DFT results

Task: estimate the GGA-PBE result for O6PbRu2Sr (I-42m, #121).
Answer: density of states within about 0.2 eV of the Fermi level 0.490 states/eV per atom, spin polarisation near the Fermi level -33.00 % and largest spin moment on one atom 1.230 μB

Q: What does GGA-PBEsol give for AlMo2N3 (Immm, #71) (at a pressure of 8 GPa)?
A: The density of states within about 0.2 eV of the Fermi level is 0.284 states/eV per atom.

Q: What does rev-vdW-DF2 give for HfSTe (P3m1, #156)?
A: The density of states within about 0.2 eV of the Fermi level is 0.296 states/eV per atom.

Task: estimate the GGA-PBEsol result for Au2Zr (I4/mmm, #139).
Answer: density of states within about 0.2 eV of the Fermi level 0.543 states/eV per atom and mean Fermi velocity 2.484 10⁵ m/s

Task: estimate the LDA result for ordered Si0.5Sn0.5 (C2/c, #15).
Answer: density of states within about 0.2 eV of the Fermi level 0.201 states/eV per atom

Q: What does TPSS give for C2Hf4N3Ta (R-3m, #166) ((0001) in-plane biaxial strain of +2.4%)?
A: The density of states within about 0.2 eV of the Fermi level is 0.283 states/eV per atom.

Q: What does GGA-PBE give for B4CoMn (Pmm2, #25) ((001) in-plane biaxial strain of +1.2%)?
A: The density of states within about 0.2 eV of the Fermi level is 0.265 states/eV per atom.

Task: estimate the PW91 result for Ni3Pd (Fm-3m, #225).
Answer: density of states within about 0.2 eV of the Fermi level 1.593 states/eV per atom, mean Fermi velocity 2.218 10⁵ m/s, spin polarisation near the Fermi level -75.52 % and largest spin moment on one atom 0.705 μB

Task: estimate the MS2 result for a nanosheet of iron(II) telluride (remark: doubtful).
Answer: density of states within about 0.2 eV of the Fermi level 0.226 states/eV per atom and spin polarisation near the Fermi level -10.16 %

Q: What does AM05 give for Ag2Y (I4/mmm, #139) (shear strain of +1.5% between the [110] and [001] directions)?
A: The density of states within about 0.2 eV of the Fermi level is 0.428 states/eV per atom and the mean Fermi velocity is 5.575 10⁵ m/s.

Task: estimate the WC result for NbPSe (Immm, #71) (under uniaxial strain of +3% in the [010] direction).
Answer: density of states within about 0.2 eV of the Fermi level 0.531 states/eV per atom

Task: estimate the r²SCAN result for face-centered cubic cobalt ((001) in-plane biaxial strain of +2.4%).
Answer: density of states within about 0.2 eV of the Fermi level 0.675 states/eV per atom, mean Fermi velocity 5.176 10⁵ m/s, spin polarisation near the Fermi level -62.60 %, largest spin moment on one atom 1.910 μB, energy relative to the unstrained cell 8.834 meV/atom and mean in-plane stress, positive in tension 4.939 GPa
In experiments on Co (cubic close-packed (fcc), nanocrystalline, Fm-3m), the ordered moment is 1.8 μB (film, 21.6 nm, for Co, 300 K, SQUID magnetometry).

Q: What does GGA-PBEsol give for Ag3Cu3Sn2 (Pmm2, #25) ((001) in-plane biaxial strain of +1%)?
A: The density of states within about 0.2 eV of the Fermi level is 0.255 states/eV per atom and the mean in-plane stress, positive in tension is 1.021 GPa.

Q: What does GGA-PBEsol give for AlB2-type zirconium diboride ((0001) in-plane biaxial strain of -1.2%)?
A: The density of states within about 0.2 eV of the Fermi level is 0.100 states/eV per atom.

Q: What does r²SCAN give for BOs2Sb (P21, #4)?
A: The density of states within about 0.2 eV of the Fermi level is 0.671 states/eV per atom.

Task: estimate the vdW-DF result for CrPd3 (R-3m, #166) (remark: not the ground state).
Answer: density of states within about 0.2 eV of the Fermi level 1.221 states/eV per atom, mean Fermi velocity 3.129 10⁵ m/s, spin polarisation near the Fermi level 28.25 % and largest spin moment on one atom 1.675 μB

Q: What does GGA-PBE give for ordered Ta0.5Nb0.5VSi2 (Pmmm, #47) (at a pressure of 2.5 GPa)?
A: The density of states within about 0.2 eV of the Fermi level is 0.609 states/eV per atom.

Task: estimate the r²SCAN result for C2SiTa (R3m, #160).
Answer: density of states within about 0.2 eV of the Fermi level 0.368 states/eV per atom and mean Fermi velocity 3.724 10⁵ m/s

Q: What does r²SCAN give for Mn2ReSi (Fm-3m, #225) (remark: doubtful)?
A: The density of states within about 0.2 eV of the Fermi level is 0.497 states/eV per atom.

Task: estimate the LDA result for PbTe2Zn (R-3m, #166).
Answer: density of states within about 0.2 eV of the Fermi level 0.220 states/eV per atom and mean Fermi velocity 6.094 10⁵ m/s

Task: estimate the GGA-PBE result for AuCu3-type ScIn3 (Pm-3m) (-1.5% biaxial strain in the (111) plane, other dimensions held) (remark: doubtful).
Answer: density of states within about 0.2 eV of the Fermi level 0.511 states/eV per atom and mean Fermi velocity 5.702 10⁵ m/s

Task: estimate the GGA-PBEsol result for TiPbCSn (P3m1).
Answer: density of states within about 0.2 eV of the Fermi level 0.684 states/eV per atom, spin polarisation near the Fermi level 5.37 % and largest spin moment on one atom 1.264 μB

Task: estimate the optB88-vdW result for LaNaO6Ru2 (I-42m, #121) ((001) in-plane biaxial strain of +1.6%).
Answer: density of states within about 0.2 eV of the Fermi level 0.719 states/eV per atom, spin polarisation near the Fermi level -22.42 % and largest spin moment on one atom 1.028 μB

Task: estimate the LDA result for CuPt3 (Cmmm, #65).
Answer: density of states within about 0.2 eV of the Fermi level 0.816 states/eV per atom

Task: estimate the GGA-PBE result for WC-type vanadium monocarbide.
Answer: density of states within about 0.2 eV of the Fermi level 0.779 states/eV per atom, mean Fermi velocity 2.687 10⁵ m/s, spin polarisation near the Fermi level -10.39 % and largest spin moment on one atom 0.462 μB

Task: estimate the BLYP result for PbSi3 (C2/m, #12) (remark: doubtful).
Answer: density of states within about 0.2 eV of the Fermi level 0.039 states/eV per atom

Task: estimate the r2SCAN+D4 result for Hg2Sb2Te5 (P-3m1) (remark: doubtful).
Answer: density of states within about 0.2 eV of the Fermi level 0.194 states/eV per atom

Task: estimate the GGA-PBEsol result for AlB2-type erbium disilicide (under uniaxial strain of -2% in the [0001] direction) (remark: doubtful).
Answer: density of states within about 0.2 eV of the Fermi level 2.105 states/eV per atom, mean Fermi velocity 1.026 10⁵ m/s and energy relative to the unstrained cell 1.879 meV/atom

Task: estimate the r²SCAN result for dhcp elemental silver.
Answer: density of states within about 0.2 eV of the Fermi level 0.266 states/eV per atom

Q: What does PBE+D3(BJ) give for Be2BiBr (P3m1, #156) (fixed Be2BiI cell)?
A: The density of states within about 0.2 eV of the Fermi level is 0.142 states/eV per atom.

Task: estimate the GGA-PBEsol result for BInSb2 (P-4m2, #115) (remark: doubtful).
Answer: density of states within about 0.2 eV of the Fermi level 0.124 states/eV per atom

Q: What does TPSS give for AsPPt2Se6 (Cm, #8) (fixed Ni2PAsSe6 cell)?
A: The density of states within about 0.2 eV of the Fermi level is 0.512 states/eV per atom.